{"compound": "B1 AlN", "method": "SCAN", "V/N [Å^3/atom]": 8, "measured": "AlN (P63mc): volume 10.43 Å³/atom (diffraction)"}
{"compound": "AgBiP2Se6", "space_group": "No. 4", "method": "DFT-LDA", "E_form [eV/atom]": -0.1}